Computed values

Q: What does r2SCAN+rVV10 give for AgNO in C2/m?
A: The density is 5.94 g/cm³, the energy above competing phases is 279 meV/atom and the cohesive energy is 3.53 eV/atom.
In experiments on AgNO (phase not stated), the density is 5.75 g/cm³ (303 K).

Task: estimate the DFT-r2SCAN result for As2GdLi2Pt2 in R-3m.
Answer: volume 18.2 Å³ per atom

Task: estimate the DFT-r2SCAN result for C3Co3La3Sr in Pmmm.
Answer: volume 21.3 Å³ per atom

Q: What does DFT-HSE06 give for Ba3BiI3O3 in P2_1/m?
A: The calculated band gap is 4.28 eV.

Q: What does DFT-r2SCAN give for F6Rb2Zr in P-3m1?
A: The electronic permittivity by r2SCAN is 2.15.

Q: What does r2SCANh give for LiNiO2 in C2/m?
A: The calculated least direct gap is 1.17 eV and the density is 4.94 g/cm³.
Measurements on LiNiO2 (R-3m) find a band gap of 0.4 eV (powder). Measurements on LiNiO2 (layered, R-3m) find a density of 4.8 g/cm³ (theoretical (crystallographic) density).

Task: estimate the DFT-r2SCAN result for Mn4Ni3Pt in P4/mmm.
Answer: formation energy -0.38 eV per atom

Q: What does DFT-r2SCAN give for AsHMgO4 in Pm?
A: The bulk modulus is 146 GPa.

Task: estimate the DFT-r2SCAN result for Ba2BiMnO6 in Fm-3m.
Answer: magnetic moment 0.00 μB per atom

Task: estimate the r2SCAN+rVV10 result for AgKTe in P-6m2.
Answer: formation energy -0.72 eV per atom

Q: What does DFT-r2SCAN give for Au2Na2Te3Zn in P6_3mc?
A: The volume is 27.3 Å³ per atom.

Q: What does r2SCAN+rVV10 give for Cu2HfTe4Tl2 in C222?
A: The shear modulus is 14 GPa and the Young's modulus is 36 GPa.